{"compound": "tetragonal Hf3Ge2", "space_group": "P4/mbm, No. 127", "system": "palladium-on-germanium substitution (Pd_Ge), 1 out of 12", "method": "PBEsol", "near-Fermi-level density of states (DOS, window half-width ≈ 0.4 eV) [states/eV per atom]": 0.709}
{"compound": "hexagonal CaCuSb", "space_group": "P6_3/mmc, No. 194", "method": "r2SCAN+SOC", "mean atomic volume [A^3/atom]": 23.3, "measured": "volume = 23.29 Å³/atom (diffraction)"}
{"compound": "Ba2SI2", "space_group": "C2/m", "method": "TM", "theoretical E_g [eV]": 2.75}
{"compound": "monoclinic AgGeAsO5", "space_group": "C2/c, No. 15", "system": "neutral arsenic vacancy (V_As), supercell size: 32 atoms, reference: pure elements", "method": "HSE06", "remark": "doubtful: it includes the strain energy of another functional's geometry", "defect formation energy [eV]": 9.50}
{"compound": "rhombohedral GdCuO2", "space_group": "R-3m, No. 166", "method": "SevenNet-l3i5 (machine-learned potential)", "wavenumber of the lowest-lying optical phonon at the Brillouin zone centre (negative if imaginary) [1/cm]": 108.8}
{"compound": "cubic WCr3", "space_group": "Fm-3m, No. 225", "system": "neutral tungsten-on-chromium antisite (W_Cr) (next to 8 Cr), supercell of 32 atoms", "method": "PBEsol", "remark": "doubtful", "near-Fermi-level density of states (DOS, window half-width ≈ 0.4 eV) [states/eV per atom]": 0.751, "net magnetic moment of the simulation cell (spin only) [μB]": 1.171}
{"compound": "tetragonal Ru2Al3", "space_group": "I4/mmm, No. 139", "system": "gold-on-ruthenium substitution (Au_Ru), 1 out of 18", "method": "r2SCAN", "lattice parameter a [angstrom]": 3.079, "cell parameter along the c axis [angstrom]": 14.36, "average distance from the impurity site to the 14 nearest atoms [angstrom]": 2.833, "change in average atomic volume [%]": 0.739}
{"compound": "ScNiF5", "space_group": "C2/c", "system": "neutral F vacancy (3-fold site), 28-atom cell, from the pure elements", "method": "r2SCAN+rVV10", "remark": "not the ground state; doubtful: it includes the strain energy of another functional's geometry", "defect formation energy [eV]": 5.16}